Simulation summary

According to r2SCAN, the (110) surface plane of Ta4GaSi in I422 has a surface formation energy of 3.07 J/m^2.

According to r2SCAN, Sr2GaSbO6 in R-3 (temperature: 300) has a LTC in the direction of easiest heat flow at room temperature from the phonon Boltzmann equation at the r2SCAN level of 2.98 W/(m K), an average LTC at room temperature excluding isotope scattering, from r2SCAN Boltzmann transport calculations of 2.71 W/(m K), a four-phonon scattering fraction for heat-carrying modes at room temperature from the Boltzmann transport equation with r2SCAN of 19.2 %, a phonon mean free path at 50% cumulative lattice thermal conductivity at room temperature (BTE, r2SCAN) of 2.1 nm, a r2SCAN phonon thermal conductivity in the a direction at room temperature from Boltzmann transport theory of 2.57 W/(m K) and a κ_lat,b (300 K, BTE, r2SCAN) of 2.57 W/(m K).

At the DD-r2SCANH with spin-orbit coupling level, Zn2In2S5 in P6_3mc shows a calculated energy gap of 1.06 eV. Experimentally, it has a band gap of 2.61 eV (powder, diffuse reflectance).

According to r2SCAN, the (101) surface plane of MgHf3N4 in C2/m has a surface formation energy of 1.57 J/m^2.

At the r2SCAN+rVV10 level, KGdS2 in R-3m shows a compression modulus of 48 GPa.

According to r2SCAN, La2Fe2Ni15 in R-3m has a largest local moment of 3.01 Bohr magnetons, a saturation magnetization of 0.63 T, a spin polarization ratio at the Fermi energy (absolute value) of 62 % and a min(E_non-FM) − EFM of 16 meV per magnetic atom.

According to phonons at Γ and the response to a field (r2SCAN), BiRuTe in P2_1/c has a total (electronic + ionic) dielectric constant passed to AMSET of 37.3 and a polar phonon effective energy ħω_eff of 25 meV.

At the r2SCAN level, Ca2YIr4Ge4 in I-42m shows a V/N of 19.7 Å³/atom.

At the DD-RSH-CAM with spin-orbit coupling level, Mg3Te2Se in Cc shows a calculated energy gap of 3.71 eV.

At the r2SCAN+rVV10 level, In3AsSe6 in P-1 shows a LTC in the direction of easiest heat flow at room temperature from the phonon Boltzmann equation at the r2SCAN level of 1.33 W/(m K).

At the r2SCAN, with independent particles level, bcc elemental tantalum shows an extinction coefficient k of the film at 193 nm of 3.40 and a Re(ñ) of the film at 193 nm of 1.37.

According to r2SCANh, Ga2AlN3 in Imm2 has a static εr of 8.9.

According to Boltzmann equation in r2SCAN, with Cd's mass set to 65.4, spinel CdIn2O4 in Fd-3m (temperature: 300, mass of: Cd, mass: 65.4) has an average lattice thermal conductivity at room temperature (BTE, r2SCAN) with the atomic mass of one element changed of 18.39 W/(m K), a maximum directional κL at room temperature from the r2SCAN phonon Boltzmann transport equation with one element's mass modified of 18.39 W/(m K), a κ_lat along the lowest-conductivity axis (T = 300 K, BTE, r²SCAN, mass of one atomic species changed) of 18.39 W/(m K), a lattice thermal conductivity anisotropy κ_max/κ_min at room temperature with one element's mass changed (BTE, r2SCAN) of 1.00, a direction-averaged κL at room temperature without isotope scattering (r2SCAN phonon BTE, modified atomic mass for one element) of 18.48 W/(m K) and a mean fractional linewidth ⟨Γ/ω⟩ at room temperature from the phonon BTE (r2SCAN, one element assigned a different mass) of 1.33 %.

At the r2SCAN, for the best-conducting or the mean polarisation level, Zr3NbC4 in R-3m (remark: above a zero of ε1 at 1.25 eV that is too damped to count) shows an energy of the first plasmon for the polarisation of highest conductivity or averaged over polarisations of 16.73 eV.

At the r2SCAN level, IrSbS in Pca2_1 shows a shear modulus of elasticity of 98 GPa and an elastic modulus of 242 GPa.

At the r2SCAN level, HfNiBi in Pmma shows a magnetic moment of 0.00 μ_B/atom.

According to r2SCAN, from the optical spectrum, Cu5Sn2Te7 in C2 has an intraband plasma energy ħω_p of 2.31 eV.

At the r2SCAN level, CeOs2Si2 in I4/mmm shows a V/N of 17.2 Å³/atom.

At the r2SCAN+rVV10 level, kesterite AgCuZnSnSe4 shows a shear modulus of elasticity of 20 GPa and an elastic modulus of 54 GPa.

According to r2SCAN, with independent particles, V3Te in Pm-3n has an extinction coefficient k of the film at 248 nm of 2.07 and a Re(ñ) of the film at 248 nm of 1.56.

At the r2SCAN level, TlCa2IrO6 in C2/m shows a calculated energy gap of 0.87 eV.

According to r2SCAN, Mg3MoO6 in R-3 has a magnetic moment of 0.00 μ_B/atom.

At the r2SCAN level, Sn5W8O22 in P6_3/m shows an E_form of -1.97 eV/atom.

According to HSE06, lithium beryllium silicate (Li2BeSiO4) in Pc has a static εr of 6.2.